compound; symmetry; case; method; remark; result; observed
MgMn2O4; Fddd; -; MACE-MPA-0 (machine-learned potential); doubtful; "GH 52.47 GPa; VRH Young's modulus 139.2 GPa; Hill-averaged Poisson ratio 0.326; polycrystalline longitudinal elastic wave velocity vl 7.083 km s⁻¹; isotropic aggregate VS 3.597 km s⁻¹; θD^el 530.3 K"; -
Sb₂Se₃; Pnma, no. 62; +0.75% [010] uniaxial strain; GLLB-SC; -; calculated E_gap 1.47 eV; unstrained Sb2Se3 (Pnma): band gap = 1.2 eV (300 K)
YCI; -; freestanding sheet, +2.25% uniaxial strain along the shortest lattice vector, other dimensions fixed; PBEsol; -; work function φ 4.44 eV; -
TiN; -; 12 GPa; MEAM (force field); -; atomic volume 9.1 Å³ per atom; TiN (Fm-3m) at ambient pressure: volume = 9.51 Å³/atom (diffraction)
Si₂CGe; I4̄2d, no. 122; under biaxial strain of +2% in the (001) plane; PBEsol; -; atomic volume 15.1 Å³ per atom; -
TaVSi₄; P6₂22, no. 180; -; PET-OMat-S (machine-learned potential); -; ΔEf -0.45 eV per atom; -
WMo6; R-3; -1% biaxial strain in the (0001) plane; MACE-MPA-0 (machine-learned potential); -; "elastic strain energy 4.123 meV per atom; average in-plane stress (tensile positive) -4.304 GPa"; -
Pt₃PdGe₄; Pm, no. 6; -; r²SCAN; -; atomic volume 16.4 Å³ per atom; -
C40 WSi₂; -; -; r²SCAN; -; ΔEf -0.23 eV per atom; WSi2 (I4/mmm): formation enthalpy = -91.8 kJ/mol
CdI2-type HfS₂; -; under biaxial strain of -2.4% in the (0001) plane; LDA; -; "elastic strain energy 14.46 meV per atom; average in-plane stress (tensile positive) -4.696 GPa"; -
Pt₂Cu₃Al₅; P4/mmm, no. 123; under biaxial strain of -0.75% in the (001) plane; PET-OMat-S (machine-learned potential); -; atomic volume 13.9 Å³ per atom; -
Pb₃Si₂C₃; P3m1, no. 156; -; PET-OMat-S (machine-learned potential); -; ΔEf 0.88 eV per atom; -
Ca₂TiGeN₄; I4̄, no. 82; -; PBEsol; -; ΔEf -1.09 eV per atom; -
H₄SnN₂F₂; C2/m, no. 12; -; r²SCAN+D3(BJ); -; electron effective mass m* 0.41 m_e; -
In₂TlAlSbAs₃; Cm, no. 8; -; PBEsol; -; atomic volume 28.7 Å³ per atom; -
BiSbGa₂Te₆; -; freestanding sheet, ε_biax = +6% in plane; LDA; -; reciprocal of the direction-averaged inverse hole effective mass 0.531 m_e; -
In₂AlAs₃; P3m1, no. 156; -1.2% [112̄0] uniaxial strain; PBEsol; -; "elastic strain energy 1.080 meV per atom; uniaxial stress σ (positive in tension) -1.010 GPa"; -
ordered As₂Se₀.₅S₀.₅; Pc, no. 7; 1 GPa; r²SCAN+D3(BJ); -; density of states within about 0.4 eV of the Fermi energy 0.297 states/eV per atom; -
AlN; P63/mmc; -; rev-vdW-DF2; -; lowest q = 0 optical phonon frequency ν_opt (minus sign if imaginary) -42.16 cm⁻¹; -
Sc₂In₃AlN₆; Cm, no. 8; under biaxial strain of -2.4% in the (001) plane; PBE; -; "reciprocal of the direction-averaged inverse hole effective mass 0.539 m_e; elastic strain energy 14.72 meV per atom; average in-plane stress (tensile positive) -8.383 GPa"; -
Ti₂TaWCo₈; R3m, no. 160; under biaxial strain of -1% in the (0001) plane; EAM (force field); -; "elastic strain energy 2.606 meV per atom; average in-plane stress (tensile positive) -3.278 GPa"; -
ordered MgS₀.₅Se₀.₅; P4̄m2, no. 115; -; PET-MAD-S 1.6+D3(BJ) (machine-learned potential); -; lowest q = 0 optical phonon frequency ν_opt (minus sign if imaginary) 107.4 cm⁻¹; -
BiGaSe2Te; P3m1; -; PBEsol+D3(BJ); -; density of states within about 0.4 eV of the Fermi energy 0.252 states/eV per atom; -
HfWO₅; Pmc2₁, no. 26; cell parameters taken from TiWO₅; PBEsol; -; "nearest-neighbor distance averaged over all atoms 1.845 angstrom; ⟨dNN⟩ (Hf site, 4-fold coordination) 1.947 angstrom"; -